NaBiTi2O6 [C2/m]
functional: r2SCAN+D3(BJ)-ATM
volume: 15.1 Å³/atom

TiHf₂Te₆ [C2/m, no. 12]
functional: rev-vdW-DF2
volume: 29.9 Å³/atom

Zn₂Si₂PAs₃ [C2, no. 5]
functional: DFT-LDA
volume: 20.1 Å³/atom

NiCu₂Y₆Mg₃ [Cmmm, no. 65]
functional: r2SCAN+rVV10
volume: 23.9 Å³/atom

CsH2N [Cm], +2% biaxial strain in the (100) plane
functional: r²SCAN
volume: 19.1 Å³/atom

strontium metasilicate [Pm-3m, no. 221], at 5 GPa
functional: SG4
volume: 9.6 Å³/atom
experiment: SrSiO3 (C2/c) at ambient pressure: volume = 14.92 Å³/atom (293 K, diffraction)

sulfur [C222₁, no. 20], +0.75% biaxial strain in the (001) plane
functional: DFT-LDA
volume: 22.1 Å³/atom
experiment: unstrained S (Fddd): volume = 25.32 Å³/atom (diffraction)

Mo₃Ti₃Ge₂Si [P-62m, no. 189]
functional: HSE
volume: 15.2 Å³/atom

RuAg₃Yb₂Si₄ [C222, no. 21]
functional: r²SCAN
volume: 17.8 Å³/atom

FeCuBaYO₅ [P4mm, no. 99], -1% uniaxial strain along [001]
functional: r²SCAN
remark: not the ground state
volume: 12.8 Å³/atom

3C-SiC [F-43m]
functional: GGA-PBEsol
volume: 10.3 Å³/atom
experiment: volume = 10.35 Å³/atom (diffraction)

magnesium gallium selenide [P-42m, no. 111]
functional: PBEsol+D3(BJ)
volume: 23.9 Å³/atom